| Formula | Space group | Case | Functional | ΔHf [eV/atom] | measured |
|---|---|---|---|---|---|
| rhombohedral KBS2 (potassium metathioborate) | R-3c | - | r2SCAN | -1.02 | - |
| orthorhombic Pd1 Se2 Tl2 | Pbam | - | r2SCAN | -0.45 | - |
| CoTe | P63/mmc | no spin | r2SCAN | 0.08 | CoTe (P63/mmc): formation enthalpy = -39 kJ/mol (298 K) |
| 2H-germanium carbide | - | - | r²SCAN+rVV10 | 0.34 | - |
| orthorhombic Ag1 S1 Tl1 | Pnma | - | r2SCAN | -0.29 | formation enthalpy = -72.91 kJ/mol (298 K, EMF) |
| monoclinic Pb3ZnNb2O9 (lead zinc niobate) | Cm | - | r2SCAN | -2.12 | - |
| triclinic Fe4 O24 P7 | P-1 | - | r²SCAN+U | -2.20 | - |
| Mg2ZrCu | P4/nmm | - | r2SCAN | -0.08 | - |
| orthorhombic O3 Sc1 V1 | Pnma | - | r2SCAN | -3.21 | - |
| triclinic Au2 F8 Pb1 | P-1 | - | r²SCAN+rVV10 | -1.50 | - |
| B3 zinc oxide | - | - | HSE06 | -1.53 | ZnO (wurtzite, P63mc): formation enthalpy = -83.17 kcal/mol |
| triclinic As1 Cd1 In3 Te4 | P1 | - | r2SCAN | -0.48 | - |
| trigonal C1 N2 O2 Tm2 | P-3m1 | - | r²SCAN+rVV10 | -2.51 | - |
| ScZrN2 | R-3m | - | r2SCAN | -2.10 | - |
| MnP-type PtGe | Pnma | - | r²SCAN+rVV10 | -0.49 | formation enthalpy = -0.47 eV per atom (by direct synthesis calorimetry) |
| monoclinic Ga2 Mg3 Se6 | C2 | - | HSE06 | -1.08 | - |
| tetragonal ordered Mg0.5Cd0.5GeAs2 | I-4 | - | r²SCAN+rVV10 | -0.24 | - |
| orthorhombic Ag1 S1 Sc3 | Cmcm | - | r2SCAN | -0.95 | - |
| SrPbGeO5 | C2/c | - | r2SCAN | -1.95 | - |
| trigonal Co1 Cu1 Sn2 Zr2 | P3m1 | - | r2SCAN | -0.47 | - |
| HfNiAl | P-62m | - | r2SCAN | -0.67 | - |
| η-Ti3NiAl2O | - | - | r2SCAN | -1.25 | - |
| CaSb3 | P-1 | - | r2SCAN | -0.53 | - |
| monoclinic ordered Bi2Te2.5S0.5 | Cm | - | rev-vdW-DF2 | -0.23 | - |